Computed values

W2MoSi6 (C222, orthorhombic) / optB88-vdW (remark: without LO-TO splitting) / highest-frequency Γ mode without LO–TO splitting 403 cm^-1
Sb2Se2Te (R3m, rhombohedral), +2% biaxial (0001) strain at constant perpendicular cell length / PBE+D3(BJ) (remark: without LO-TO splitting) / highest-frequency Γ mode without LO–TO splitting 183 cm^-1
SbAlP2 (P-4m2, tetragonal) / RPBE (remark: without LO-TO splitting) / highest-frequency Γ mode without LO–TO splitting 373 cm^-1
Cu2PdSn (Fm-3m) / PET-OMat-S (machine-learned potential) (remark: without LO-TO splitting) / highest-frequency Γ mode without LO–TO splitting 181 cm^-1
LuTaO4 (P-4m2, tetragonal), under 15 GPa pressure / PBE (remark: without LO-TO splitting) / highest-frequency Γ mode without LO–TO splitting 701 cm^-1
TiMoRu2 (P4/mmm, tetragonal) / MACE-MPA-0 (machine-learned potential) (remark: without LO-TO splitting) / highest-frequency Γ mode without LO–TO splitting 267 cm^-1
ordered Si0.5Ge0.5 (P-6m2, hexagonal) / PBE (remark: without LO-TO splitting) / highest-frequency Γ mode without LO–TO splitting 454 cm^-1; vs measured: Si0.5Ge0.5 (diamond-type random alloy, Fd-3m): highest zone-centre phonon = 490 cm⁻¹ (film, 300 K, Raman scattering)
CuGaPCl (R3m, rhombohedral), +4.5% uniaxial deformation along [0001], cell otherwise fixed / PET-MAD-S 1.6 (machine-learned potential) (remark: without LO-TO splitting) / highest-frequency Γ mode without LO–TO splitting 390 cm^-1